Within GGA-PBEsol, CdSnSiGeO7 [P1] (-2.4% uniaxial strain along [010]) (remark: doubtful) is found to have a hole eff. mass (directional harmonic avg.) of 2.097 m₀. tetragonal Pb2Cs2Cl3Br3 [P-4m2] (at p = 2 GPa) was studied in r²SCAN, where its theoretical direct band gap equals 1.884 eV. Experimentally, CsPbBr1.5Cl1.5 (alloy, Pnma) at ambient pressure has a band gap of 2.6 eV (diffuse reflectance). Within HSE06@PBE, orthorhombic HgMg2Se2S [Cmc2_1] is found to have a theoretical direct band gap of 2.481 eV. monoclinic AlGa3O6 [Cm] (+1.6% axial strain in the [010] direction) was studied in PET-MAD-S 1.6+D3(BJ) (machine-learned potential), where its strain energy per atom equals 2.318 meV atom⁻¹ and its applied uniaxial stress (σ > 0 for tension) equals 4.550 GPa. Within PBE+U, CrV3O6F2 [Amm2] is found to have a length of lattice vector a of 12.01 Å, a b of 6.412 Å and a lattice parameter c of 6.880 Å. Within GGA-PBEsol, FeCoPdNi [Pmmm] (-3% biaxial strain in the (100) plane) is found to have a length of lattice vector a of 3.689 Å, a b of 3.473 Å, a lattice parameter c of 3.581 Å, a ρ of 10.13 g/cc, a mean nearest-neighbour (NN) spacing of 2.494 Å and a shortest Ni–X distance (X in the first shell) of 2.494 Å. Within PBE+SOC, W3SiC4 [P-43m] (remark: doubtful: it includes the strain energy of another functional's geometry) is found to have a ΔHf of 0.46 eV per atom. orthorhombic GaInS2 [I222] was studied in GGA-PBE (remark: doubtful: the gap is so narrow that the bands may be inverted), where its hole eff. mass (directional harmonic avg.) equals 0.545 m₀. Within TPSS, hcp Nb is found to have a near-Fermi-level density of states (DOS, window half-width ≈ 0.2 eV) of 1.377 states/eV per atom. CuAu-ordered AlGaAs2 [P-4m2] was studied in GGA-PBE, where its volume equals 23.7 Å³/atom. Within vdW-DF, KCo2In9 [P6/mmm] is found to have a near-Fermi-level density of states (DOS, window half-width ≈ 0.4 eV) of 0.488 states/eV per atom. Within DFT-LDA, monoclinic NiCrB8 [C2/m] is found to have a volume of 7.3 Å³/atom. HfSi5N8 [R-3m] was studied in r²SCAN, where its volume equals 9.2 Å³/atom. Within WC, orthorhombic Ga2PSb [Pmm2] (remark: doubtful: it includes the strain energy of another functional's geometry) is found to have a configurational energy relative to the ordered P-4m2 structure containing 33% unlike pairs of -0.022 meV atom⁻¹. MgGeN2 [P3m1] (+3% uniaxial strain along [0001], other dimensions held) was studied in HSE06@PBE, where its theoretical direct band gap equals 1.394 eV. As measured, MgGeN2 (Pna21) has a band gap of 4.28 eV (film, optical transmittance). monoclinic GeSi3O8 [P2/m] was studied in GGA-PBE, where its length of lattice vector a equals 4.303 Å, its b equals 2.757 Å, its lattice parameter c equals 8.631 Å, its ρ equals 4.621 g/cc, its mean nearest-neighbour (NN) spacing equals 1.809 Å and its angle between the a and c axes of the conventional cell equals 90.23 deg. Within SevenNet-l3i5 (machine-learned potential), CuSnO3 [R32] is found to have a ΔHf of -1.07 eV per atom. NiSiC [F-43m] was studied in PET-OMat-S (machine-learned potential), where its volume equals 10.8 Å³/atom. ZB GaAs was studied in GW (G₀W₀@PBE), where its theoretical Eg equals 0.94 eV. Experiment gives it a band gap of 1.42 eV (zincblende, 297 K, earlier measurement quoted from literature). rhombohedral HgZnSeTe [R3m] was studied in GGA-PBEsol (remark: without LO-TO splitting), where its highest Γ-point phonon frequency equals 175 cm^-1. Within PET-OMat-S (machine-learned potential), Fe6PdNi [P4/mmm] (-1.5% biaxial strain in the (001) plane) is found to have a strain energy per atom of 0.730 meV atom⁻¹ and a ⟨σ∥⟩ (tension positive) of -0.655 GPa. Within HSE, cubic InAuRb2Br6 [Fm-3m] (keeping the Rb2AuInI6 lattice) is found to have a theoretical Eg of 0.25 eV. tetragonal IrLaGe [I4_1md] was studied in AM05, where its volume equals 22.1 Å³/atom. Within rigid-ion Morse (force field), ilmenite SnZnO3 ((0001) biaxial strain, ε∥ = +3%, ε⊥ = 0) is found to have a wavenumber of the lowest-lying optical phonon at the Brillouin zone centre (negative if imaginary) of 96.11 cm^-1.